Computed values

At the r2SCAN+rVV10 level, a (100) slab of SnGeTe₂ [Pnma] (outermost layer 2 Te, subsurface Sn, from the bulk band edges) shows an E_vac − E_VBM of 4.64 eV. According to r2SCAN, the (111) surface of half-Heusler VRuSb [F-43m] (ending in Sb over Ru, from the bulk band edges) has an E_vac − E_VBM of 4.89 eV. According to r2SCAN+rVV10, a (201) slab of Cs₂PdH₄ [P4₂/mnm] (outermost layer H, subsurface a half-occupied layer of Cs, H and Pd, from the bulk band edges) has an E_vac − E_VBM of 4.40 eV. At the HSE06 level, the (110) surface of C12H8N4S4Zn [C2/c] (ending in H over S (out of CS), S, C (out of CS), S and C, from the bulk band edges) shows an E_vac − E_VBM of 6.22 eV. At the HSE06 level, the (001) surface of CoC2O4·2H2O [C2/c] (ending in 2 O over CH2, pattern: 1 of 2 that end so, from the bulk band edges) shows an E_vac − E_VBM of 8.28 eV. At the HSE06 level, a (101) slab of SrSnO₃ [Imma] (outermost layer O, subsurface Sn₂O₂, from the bulk band edges) shows an E_vac − E_VBM of 6.66 eV. As measured, SrSnO3 (Pnma) has an ionisation energy of 7.923 eV (film, 11 nm, in situ UPS). According to r2SCAN+rVV10, a (111̄) slab of Ag₂Ga₂Te₃S [C2] (outermost layer AgTe, subsurface Ga, from the bulk band edges) has an E_vac − E_VBM of 5.34 eV. At the HSE06 level, a (010) slab of Na₂PtSe₂ [Cmc2₁] (outermost layer Se, subsurface Na, from the bulk band edges) shows an E_vac − E_VBM of 5.30 eV.